Within r2SCAN meta-GGA, a neutral N-site vacancy (VN) (site 5 of 6) in trigonal InGa₅N₆ in P3m1 (cell size N_atoms = 48) (remark: doubtful) is found to have a total spin magnetic moment of the cell of 0.500 Bohr magnetons and a maximum site-projected spin moment of 0.016 Bohr magnetons.

Within PBE+D3, triclinic Li₄SeSO₈ in P1̄ (remark: doubtful: it includes the strain energy of another functional's geometry) is found to have a formation energy per atom of -1.8 eV per atom.

Within r2SCAN meta-GGA, an Ag atom occupying a Si lattice site (AgSi) (site 2 of 2) in orthorhombic SnSi₃O₈ in Cmmm (1 out of 6) (remark: doubtful) is found to have a total spin magnetic moment of the cell of 0.500 Bohr magnetons and a maximum site-projected spin moment of 0.165 Bohr magnetons.

the hcp Y(101̄0) surface in P6₃/mmc (film 15.6 angstroms in thickness) was studied in GGA-PBEsol, where its density of states N(E) averaged over approximately EF ± 0.2 eV equals 1.924 states/eV per atom.

cubic CrRb₂F₆ in Fm3̄m was studied in LAK, where its maximum site-projected spin moment equals 2.075 Bohr magnetons.

Within RPBE, a neutral Sr vacancy in SrTiGeO5 in P21/c (32-atom cell, from the pure elements) (remark: doubtful: it includes the strain energy of another functional's geometry) is found to have an E_form of 9.5 eV.

Within r2SCAN+D3(BJ), trigonal Ga₁₂SbTe₈Se₃ in P31m (intermediate pair) is found to have a cell parameter a of 6.963 angstrom, a cell parameter along the c axis of 32.88 angstrom and a minimum distance between the two antimony atoms of 4.942 angstrom.

monoclinic Ti₂SiGe₃ in C2 was studied in rev-vdW-DF2, where its density of states N(E) averaged over approximately EF ± 0.2 eV equals 0.368 states/eV per atom.

the rhombohedral YbNaS₂(112̄0) surface in R3̄m (film 5.9 angstroms in thickness) was studied in GGA-PBE, where its surface energy per unit area equals 0.9 J/m2.

the orthorhombic Sn₄Pt(001) surface in Ccce (film 12.8 angstroms in thickness) was studied in r2SCAN meta-GGA, where its density of states N(E) averaged over approximately EF ± 0.2 eV equals 0.434 states/eV per atom.

HfZrO4 in I41/a was studied in vdW-DF-C09 (remark: doubtful: it includes the strain energy of another functional's geometry), where its formation energy per atom equals -3.7 eV per atom.

monoclinic Si₈GeCSn₆ in Cm was studied in PET-MAD-S 1.6 (machine-learned potential), where its transverse sound velocity vt of the polycrystalline aggregate equals 2.760 km/s and its Debye temperature from elastic constants equals 318.7 K.

trigonal AlGaInN₃ in P3m1 was studied in PET-OMat-S (machine-learned potential), where its elastic stiffness c44 equals 72.19 GPa.

Within DFT-LDA, Ta substituting for Hf in HfO2 in P42/nmc (1 in 8) is found to have a total spin magnetic moment of the cell of 0.988 Bohr magnetons and a maximum site-projected spin moment of 0.634 Bohr magnetons.

Within DFT-LDA, Cd substituting for Ag (site 1 of 2) in Ag3Cu3Sn2 in Pmm2 (under -0.75% of biaxial strain in the (100) plane (on the ordered crystal's own axes), 16.7% Cd) is found to have a cell parameter a of 4.538 angstrom, a b-axis length of 5.672 angstrom, a cell parameter along the c axis of 4.853 angstrom, a ⟨d⟩ from the doped site to its 12 NNs of 2.866 angstrom and a relative change in mean atomic volume of 0.875 %.

A neutral Hf-site vacancy (VHf) in rhombohedral ZrHf₂Se₆ in R3̄ (36-atom cell, chemical potentials of the pure elements) was studied in PBE+D3(BJ), where its E_form equals 7.0 eV.

Y2Sc3N5 in I4/mmm was studied in GGA-PBEsol, where its cell parameter a equals 3.292 angstrom, its cell parameter along the c axis equals 23.07 angstrom, its D_calc equals 5.082 g/cm3, its nearest-neighbor distance averaged over all atoms equals 2.234 angstrom and its closest atom–atom distance equals 2.174 angstrom.

the tetragonal Ba₂S₃(110) surface in I4₁md (film 6.5 angstroms in thickness) was studied in HSE06 hybrid DFT, where its ionization energy equals 4.6 eV.

An O atom occupying a N lattice site (ON) (site 1 of 2) in orthorhombic MgSiN₂ in Pna2₁ (doped with 12.5% oxygen) was studied in r2SCANh, where its theoretical maximum bandgap in the neighbourhood of the Fermi energy equals 2.153 eV, its theoretical occupied-unoccupied gap equals 1.408 eV, its total spin magnetic moment of the cell equals 1 Bohr magnetons and its maximum site-projected spin moment equals 0.240 Bohr magnetons. In experiments on undoped MgSiN2 (wurtzite-type superstructure, orthorhombic, Pna21), the band gap is 5.6 eV (powder, X-ray absorption and emission spectroscopy).

orthorhombic NbTaSc₂N₄O₂ in Amm2 was studied in r2SCAN+rVV10 (remark: doubtful: it includes the strain energy of another functional's geometry), where its energy of mixing ΔE_mix (reference states: ScNbN₂O and ScTaN₂O, both in space group Cmmm) equals -0.112 meV atom⁻¹.

A free-standing 2D crystal of monoclinic ZrHfSe₂Te₂ in P2/m (thickness of 4 layers) was studied in PBE+D3(BJ), where its work function φ equals 4.9 eV.

Within GGA-PBE, tetragonal CdZnLi₂P₂ in P4̄m2 is found to have a cell parameter a of 4.200 angstrom and a cell parameter along the c axis of 5.948 angstrom.

A Bi atom occupying a Ge lattice site (BiGe) in orthorhombic GeSiO₄ in C222₁ (1 out of 4) was studied in DFT-LDA, where its total spin magnetic moment of the cell equals 1 Bohr magnetons and its maximum site-projected spin moment equals 0.216 Bohr magnetons.

Within rVV10, a Bi atom occupying a Sn lattice site (BiSn) in orthorhombic SnGeTe₂ in Pmn2₁ (doped with 12.5% bismuth) is found to have a cell parameter a of 4.383 angstrom, a b-axis length of 12.32 angstrom, a cell parameter along the c axis of 4.696 angstrom, a ⟨d⟩ from the doped site to its 3 NNs of 3.059 angstrom and a relative change in mean atomic volume of -0.764 %.